First-principles data

Formula  Space group  Case  Theory  Remark  Result  experimental value
cubic SrF₂  Fm3̄m  -  GGA-PBE  -  V/N 16.8 Å^3/atom  volume = 15.54 Å³/atom (diffraction)
hexagonal BaAu₅  P6/mmm  -  r²SCAN  -  phonon-induced electrical resistivity parallel to the basal plane at 300 K 45.75 μΩ-cm; phonon-limited resistivity along the c axis at 300 K 16.57 μΩ-cm; electron-phonon coupling strength λ 0.737; average distance an electron travels between collisions at 300 K 5.158 nm  -
tetragonal PdTi  P4/mmm  -  GGA-PBEsol  -  lowest optical phonon frequency at Γ (imaginary shown as negative) 167.3 cm⁻¹  -
cubic Li₈SeS₃  Pm3̄m  -  r2SCAN+rVV10  doubtful: it includes the strain energy of another functional's geometry  formation energy referenced to the Fm3̄m phases of Li₂S and Li₂Se 5.139 meV/atom  -
antiperovskite K₃OI  -  at 4 GPa  PET-OMAD-S (machine-learned potential)  -  κ_l,avg (300 K) 1.260 W/m·K; orientation-averaged phonon thermal conductivity at 300 K for isotopically pure material 1.265 W/m·K  -
Zn4TeS3  P-43m  -  PET-MAD-S 1.6 (machine-learned potential)  -  κ_l,avg (300 K) 14.80 W/m·K; orientation-averaged phonon thermal conductivity at 300 K for isotopically pure material 15.81 W/m·K  -
hcp Y  -  -  r²SCAN  -  intrinsic resistivity at 300 K 60.7 μΩ-cm  resistivity = 58.8 μΩ cm (hcp, 298 K)
tetragonal YNi₂Si₂  I4/mmm  -  GGA-PBEsol  without LO-TO splitting  ω_max(Γ) 400 cm⁻¹  -
tetragonal TaRuN  P4/nmm  -  r²SCAN  -  ρ_0λ along c 44.14 10⁻¹⁶ Ω m²  -
zinc-blende InP  F-43m  -1.2% uniaxial strain along [110]  GGA-PBE  -  conduction-band effective mass 0.04 m0  unstrained InP (F-43m): electron mass = 0.078 m_e (Γ valley)
Mg4Rh3Au  Im-3m  -  GGA-PBEsol  -  density of states within about 0.4 eV of the Fermi energy 0.448 states/eV per atom; G_Hill 57.73 GPa; isotropic Young's modulus in the Voigt–Reuss–Hill (VRH) scheme 149.6 GPa; ω_max(Γ) of the simulation cell 329.5 cm⁻¹; formation energy referenced to the Pm3̄m phases of MgRh and MgAu -38.21 meV/atom; Poisson's ratio (Voigt–Reuss–Hill average) 0.296  -
rocksalt NaBr  Fm3̄m  uniaxial ε_[001] = +2%, ε_⊥ = 0  r2SCAN+D3(BJ)  -  strain-induced change in total energy 1.539 meV/atom; uniaxial tensile stress (negative in compression) 0.964 GPa  -
K2NiF4-type Cs2CdCl4  I4/mmm  -  r²SCAN  -  calculated electronic band gap 3.81 eV  Cs2CdCl4 (Ruddlesden-Popper n=1, I4/mmm): optical gap = 4.91 eV (nanostructure, 11 nm, diffuse reflectance UV-vis)
rhombohedral MgCuO₂  R3m  -  r²SCAN  doubtful  cell parameter along the c axis 15.58 Å  -
tetragonal Ti₂CuAl  I4/mmm  -  GGA-PBEsol  -  ΔH_f -0.26 eV atom⁻¹  -
Ti2CGe MAX phase  P63/mmc  +1% biaxial strain in the (0001) plane  MACE-MPA-0 (machine-learned potential)  -  strain-induced change in total energy 2.669 meV/atom; avg. in-plane stress (+ = tension) 3.131 GPa  -
CuAu-ordered InGaSb₂  -  -  PET-OMAD-S (machine-learned potential)  -  bulk elastic modulus 42 GPa  -
antifluorite Li₂Se  Fm3̄m  at 4 GPa  GGA-PBEsol  -  lowest optical phonon frequency at Γ (imaginary shown as negative) 338.4 cm⁻¹; κ_l,avg (300 K) 20.90 W/m·K; orientation-averaged phonon thermal conductivity at 300 K for isotopically pure material 24.57 W/m·K  -
InAuPdGe  P3m1  -  SevenNet-0 (machine-learned potential)  doubtful: it relaxed to a cell whose proportions differ from the given one's by over 8%  C44 14.34 GPa; Poisson's ratio (Voigt–Reuss–Hill average) 0.448  -
hexagonal MoB₂  P6₃/mmc  -  GGA-PBE  -  calculated electronic band gap 0.00 eV  MoB2 (hexagonal, P6/mmm): band gap = 0 eV (metallic, no gap)
wurtzite ZnO  P63mc  +3.6% biaxial strain in the (0001) plane  GGA-PBEsol  -  conduction-band effective mass 0.13 m0  unstrained ZnO (wurtzite, P63mc): electron mass = 0.28 m_e (isotropic)
sphalerite (ZnS)  -  ε_[110] = +1%, uniaxial  GGA-PBEsol  doubtful  uniaxial tensile stress (negative in compression) 0.751 GPa  -
tetragonal PtS  -  -  PBEsol on HSE06 bands+SOC  -  orientation-averaged electron mobility at 300 K 385.9 cm²/Vs; electron mobility in the ab plane at 300 K 262.7 cm²/Vs; c-axis component of the electron mobility tensor at 300 K 632.3 cm²/Vs; electron mobility μ_e in the loading direction at T = 300 K 632.3 cm²/Vs; μ_n (⊥ stress, avg., 300 K) 262.7 cm²/Vs  -
tetragonal CsSnP  P4/nmm  -  MACE-MPA-0 (machine-learned potential)  -  ΔH_f -0.11 eV atom⁻¹  -